DFT results

Within PBEsol, AuAg₃Ca₄As₄ (#44) (on the lattice of Ca4Ag3AuP4) (remark: without LO-TO splitting) is found to have a highest phonon wavenumber at q = 0 (without LO–TO splitting) of 263 cm-1.
Within PBEsol, Mg4Bi2AsPO12 (Amm2) (at 1.5 GPa) is found to have a lowest optical phonon frequency at Γ (imaginary shown as negative) of -53.57 cm-1, a ⟨ε∞⟩ of 3.669 and a long-wavelength index of refraction (isotropic average) of 1.916.
CsRbSn2O3 (R-3m) (at 1.5 GPa) was studied in PBEsol (remark: without LO-TO splitting), where its highest phonon wavenumber at q = 0 (without LO–TO splitting) equals 689 cm-1.
ordered Mg₀.₅Cd₀.₂₅Zn₀.₂₅S (#115) was studied in MACE-MPA-0 (machine-learned potential), where its lowest optical phonon frequency at Γ (imaginary shown as negative) equals 50.37 cm-1.
ZnCa₂As₂ (#36) was studied in r2SCAN+D3(BJ), where its harmonic average of the effective mass of holes over crystal directions equals 0.313 m0.
Within r²SCAN, chalcopyrite GaCuSe₂ is found to have a calculated E_gap of 0.6 eV. Experiment gives it a band gap of 1.65 eV (optical absorption).
Al₂GaP₂As (#119) (+4.5% biaxial strain in the (001) plane, other dimensions held) was studied in r2SCAN+D3(BJ), where its calculated Eg^dir equals 1.646 eV.
SnCuLiMgS₄ (#82) was studied in r²SCAN, where its lowest optical phonon frequency at Γ (imaginary shown as negative) equals 83.36 cm-1.
TiRu7 (Fm-3m) was studied in BLYP, where its volume equals 15 Å3/atom.
Within PET-OMat-S (machine-learned potential), MoTa₂ (#129) (remark: without LO-TO splitting) is found to have a highest phonon wavenumber at q = 0 (without LO–TO splitting) of 240 cm-1.
Within DD-RSH-CAM, Sc₂SSe₂ (#166) is found to have a calculated Eg^dir of 3.024 eV.
Within vdW-DF-cx, Ag2GeTe3 (Cm) is found to have a calculated E_gap of 0.0 eV. Measurements on Ag2GeTe3 (phase not stated) find a band gap of 0.25 eV (electrical).
MgAg2SnSe4 (I-42m) (+0.5% biaxial strain in the (100) plane) was studied in rMS-RPBEl, where its E_strain equals 0.157 meV atom⁻¹ and its average in-plane stress (tensile positive) equals 0.191 GPa.
Ti6Si2As (P-62m) was studied in r²SCAN, where its volumetric mass density equals 4.902 g cm⁻³, its mean nearest-neighbour (NN) spacing equals 2.586 Å, its lattice parameter a equals 6.850 Å, its c equals 3.487 Å and its average of the 9 shortest interatomic distances from the Si site equals 2.663 Å.
wurtzite BP (P63mc) (+1.5% biaxial strain in the (11-20) plane) was studied in WC, where its E_strain equals 7.197 meV atom⁻¹ and its average in-plane stress (tensile positive) equals 6.289 GPa.
ordered Mg₀.₅Zn₀.₅Se (#115) (+1.5% shear strain between [100] and [001]) was studied in HSE06, where its calculated E_gap equals 2.9 eV.
Within r2SCAN+rVV10, Zn₂Ni₃Cr (#123) is found to have a heat of formation of -0.1 eV atom⁻¹.
Within PBEsol, Sn₂Au₂La (#11) is found to have a bulk modulus B of 90 GPa.
YK₂O₆I (#225) was studied in r2SCAN+D3(BJ)-ATM, where its low-frequency dielectric constant equals 12.
Within LDA, ordered Ba₀.₅Sr₀.₅TaO₃ (#123) is found to have a density of electronic states g(E) within roughly 0.2 eV on either side of the Fermi level of 0.230 states/eV per atom.
In₂Au₂ZrScMg₂ (#115) was studied in PBEsol, where its volume equals 20 Å3/atom.
Within PET-OMat-S (machine-learned potential), AgScS₂ (#113) is found to have a volume of 19 Å3/atom.
Within PBEsol+D3(BJ), TlCaO₆I (#149) (remark: doubtful: it includes the strain energy of another functional's geometry) is found to have a heat of formation of -1.3 eV atom⁻¹.
Within r²SCAN, NbTa₂HfC₄ (#25) is found to have a λe-ph of 0.888 and an electronic mean free path at room temperature of 3.747 nm.
Within r2SCAN+D3(BJ), AgCaSb (#216) is found to have a calculated Eg^dir of 0.730 eV.
Within PET-OMat-S (machine-learned potential), Ru₂YP₂ (#139) (remark: without LO-TO splitting) is found to have a highest phonon wavenumber at q = 0 (without LO–TO splitting) of 409 cm-1.
Within rev-vdW-DF2, h-BN (at 8 GPa) (remark: without LO-TO splitting) is found to have a highest phonon wavenumber at q = 0 (without LO–TO splitting) of 1372 cm-1. In experiments on BN (hexagonal, AA' stacking, P63/mmc) at ambient pressure, the highest zone-centre phonon is 1367 cm⁻¹ (infrared spectroscopy).
Within TM, ilmenite-type PbCaO₃ is found to have an average electron effective mass of 0.33 m0.
ZnNbF6 (P312) (+2.4% biaxial strain in the (0001) plane) was studied in r²SCAN (remark: without LO-TO splitting), where its highest phonon wavenumber at q = 0 (without LO–TO splitting) equals 612 cm-1.
Within r²SCAN, LiAu₅ (#123) is found to have a lowest optical phonon frequency at Γ (imaginary shown as negative) of 33.03 cm-1.
Al₂BP₂As (#119) (-2.4% biaxial strain in the (001) plane, other dimensions held) was studied in HSE06, where its calculated Eg^dir equals 1.559 eV.
MoPt3Al2 (P4/mmm) was studied in SevenNet-l3i5 (machine-learned potential), where its heat of formation equals -0.7 eV atom⁻¹.